In experiments on Ga2S3 (Cc), the volume is 21.34 Å³/atom (294 K, diffraction). PET-OMAD-S+D3(BJ) (machine-learned potential) gives gallium sesquisulfide (Ga2S3) (space group Cmc2_1) a mean atomic volume of 18.9 Å3/atom.

In the lab, Bi2TeSe2 (R-3m) shows a volume of 29.43 Å³/atom (diffraction). GFN1-xTB (tight binding) predicts that Bi2TeSe2 (space group Cm) has a mean atomic volume of 27.1 Å3/atom.

DFT (r2SCAN) predicts that Ir5Mo2Pt (space group Amm2) has a mean atomic volume of 14.6 Å3/atom.

DFT-PBEsol predicts that Hf2N4Sc3 (space group C2/m) has a mean atomic volume of 12.6 Å3/atom.